## titanium hafnium oxide (Ti3HfO) (Pm-3m)
DFT-PBEsol results
remark: without LO-TO splitting
highest Γ-point phonon frequency: 518 cm-1

## Ag2In2STe3 (C2)
DFT-PBEsol results
V/N: 30.4 Å³/atom

## TiP-type HfAs (P63/mmc), +3% biaxial strain in the (0001) plane, other dimensions held
DFT-PBEsol results
DOS within ~0.2 eV of E_F: 0.314 states/eV per atom
energy relative to the unstrained structure: 28.90 meV/atom
average in-plane stress (tensile positive): 7.617 GPa

## Ni8PdAuSn2 intermetallic (P-1), at 2.5 GPa
DFT-PBEsol results
calculated E_g: 0.00 eV

## C6H5BrN2 (P-1), at 4 GPa
r2SCAN+D4 results
V/N: 9.8 Å³/atom

## LiNbO3-type MgTiO3 (R3c), -1% biaxial strain in the (0001) plane
DFT-PBEsol results
V/N: 10.0 Å³/atom
measured: unstrained MgTiO3 (R-3): volume = 10.25 Å³/atom (diffraction)

## chromium nickel telluride (Cr5NiTe8) (P2/m), -1.5% biaxial strain in the (001) plane, other dimensions held
DFT-PBEsol results
mean nearest-neighbour distance: 2.641 Å
distance from nickel to the closest atom in its first coordination shell: 2.618 Å
longest Ni–X distance (X = first-shell neighbor): 2.936 Å

## CrPt3 intermetallic (P63/mmc), spins up-down-up-down
DFT-PBEsol results
net spin moment: 0.00 μB/atom
measured: CrPt3 (Cu3Au type, Pm-3m): saturation moment per atom = 0.545 μB (0 K, ordered state)

## Sc4P2SbAsO16 (Immm), +1.2% uniaxial strain along [010]
DFT-PBEsol results
median optical excitation energy: 8.240 eV
energy relative to the unstrained structure: 1.305 meV/atom
uniaxial stress σ (positive in tension): 3.758 GPa

## Zr2Fe2Cu (C2/c)
DFT-HSE06 results
DOS within ~0.2 eV of E_F: 0.508 states/eV per atom

## indium gallium selenide (InGaSe2) (Fd-3m)
DFT-HSE06 results
remark: doubtful: it includes the strain energy of another functional's geometry
enthalpy of formation: -0.43 eV/atom

## MnP-type PdSi (Pnma)
DFT-PBEsol results
V/N: 14.5 Å³/atom
measured: volume = 14.51 Å³/atom (diffraction)